DFT results

Ga5Al2N7 (Imm2), Imm2 ordering, 29% unlike pairs by DFT (PBEsol) => volume 11.1 Å³ per atom
Zn4SSe2Te (I-42m) by SCAN+rVV10 => volume 22.8 Å³ per atom
Nb2MoIr3Co6 (Pmmm) by r2SCAN meta-GGA (remark: doubtful) => volume 12.9 Å³ per atom
K2PdBr6 (R-3) by rev-vdW-DF2 => volume 29.6 Å³ per atom
alpha-Y2Si2O7 (P-1), +0.5% uniaxial strain along [001] by PET-OMAD-S (machine-learned potential) => volume 11.9 Å³ per atom; vs experimental value: unstrained Y2Si2O7 (P-1): volume 11.89 Å³/atom (diffraction)
LaFeSe3 (Pnma) by DFT (PBEsol) => volume 21.4 Å³ per atom
ilmenite-type CuVO3 (R-3) by BLYP => volume 10.7 Å³ per atom
RbBrCl2 (R-3m), (0001)-plane biaxial strain: +1% by PET-OMAD-S (machine-learned potential) => volume 30.3 Å³ per atom
Mg4Zn3CdSe8 (C2) by r2SCAN meta-GGA => volume 25.2 Å³ per atom
CdSnP2 chalcopyrite by PET-OMat-S (machine-learned potential) => volume 26.2 Å³ per atom
Ca2GeS4 (P21/m), -1.2% uniaxial strain along [001] by PET-MAD-S 1.6 (machine-learned potential) => volume 22.9 Å³ per atom
BaCaTe2 (P4/mmm) by TPSSh => volume 38.8 Å³ per atom
Ba2MgAs2 (Ibam) by HSE06 hybrid DFT => volume 31.9 Å³ per atom
ordered In0.75Al0.25As (Pm), P1 ordering, 42% unlike pairs by DFT-LDA => volume 26.4 Å³ per atom
Ta2MoSe4Te2 (P3m1), (0001)-plane biaxial strain: +4.5% by rVV10 => volume 26.3 Å³ per atom
YbRuS3 (Pnma) by r2SCAN meta-GGA => volume 18.0 Å³ per atom